Simulation summary

With revPBE, we obtain for A15 Ti$_3$Ir a cell parameter a of 5.043 angstrom. Experimentally, Ti3Ir (Pm-3n) has a = 5.012 Å (A15).

Calculations on zinc-blende InSb in F-43m with r²SCAN+D3 (remark: without LO-TO splitting) yield a highest optical phonon frequency at Γ of 178 cm^-1. When it is measured, the highest zone-centre phonon is 180 cm⁻¹ (zinc blende, Raman spectroscopy).

Calculations on BaZnF$_4$ in Cmc2$_1$, no. 36 with RPBE (remark: of the electrons alone, at long wavelengths) yield an optical index n of 1.55 and a birefringence δ of 0.0421. Measurements on it find a refractive index of 1.499 (at 1060 nm, least principal value).

With r²SCAN, we obtain for jalpaite (Ag$_3$CuS$_2$) a cohesive energy (E$_c$) of 3.19 eV atom⁻¹.

Calculations on BaCu2GeS4 in P3121 with RPBE yield a theoretical energy gap of 0.9 eV. Measurements on BaCu2GeS4 (P3121) find a band gap of 2.49 eV (UV-vis diffuse reflectance).

With LDA, we obtain for V$_2$CAs MAX phase an atomic volume of 11 Å3/atom.

With r²SCAN+rVV10, we obtain for Ba$_3$Ta$_2$Se$_9$ in P2$_1$/c, no. 14 a cohesive energy (E$_c$) of 4.92 eV atom⁻¹.

Calculations on B2 TmZn with BEEF-vdW yield an atomic volume of 22 Å3/atom. As measured, it has a volume of 21.70 Å³/atom (diffraction).

With PBE0, we obtain for half-Heusler HfCoSb a ΔH$_f$ of -0.6 eV atom⁻¹.

With r²SCANh, we obtain for Na$_3$Li(SO$_4$)$_2$·6H$_2$O in R3c, no. 161 a theoretical energy gap of 6.9 eV.

With LDA, we obtain for Mn2SiO4 in Pnma a cell parameter a of 10.247 angstrom, a cell length b of 6.122 angstrom and a cell length c of 4.826 angstrom. Experimentally, Mn2SiO4 (Pnma) has a = 10.599, b = 6.253, c = 4.901 Å (neutron powder diffraction, on the paper's own axes).

With BLYP, we obtain for CuSe3Br in Pmna (remark: it relaxed far from the starting structure) a cell parameter a of 14.824 angstrom, a cell length b of 5.550 angstrom and a cell length c of 7.652 angstrom. In the lab, it shows a = 14.363, b = 4.488, c = 7.696 Å (diffraction, on the paper's own axes).

Calculations on chalcopyrite MgSiP$_2$ in I$\bar{4}$2d, no. 122 with PBE0 yield a theoretical min. direct gap of 2.66 eV. In the lab, MgSiP2 (I-42d) shows a band gap of 2.34 eV (chalcopyrite, UV-vis-NIR transmittance).

Calculations on SrMg$_3$SiN$_4$ in I4$_1$/a, no. 88 with r²SCAN+rVV10 yield a ΔH$_f$ of -1.2 eV atom⁻¹.

Calculations on Eu$_3$In$_2$P$_4$ in Pnnm, no. 58 with HSE06+D3 yield a cell parameter a of 6.536 angstrom, a cell length b of 15.863 angstrom and a cell length c of 4.232 angstrom. In experiments on it, a = 6.699, b = 16.097, c = 4.271 Å (90 K, diffraction, on the paper's own axes).

Calculations on Rb$_4$Ge(P$_2$S$_6$)$_2$ in C2/c, no. 15 with revTPSS yield an atomic volume of 30 Å3/atom. Measurements on Rb4Ge(P2S6)2 (C2/c) find a volume of 27.35 Å³/atom (293 K, diffraction).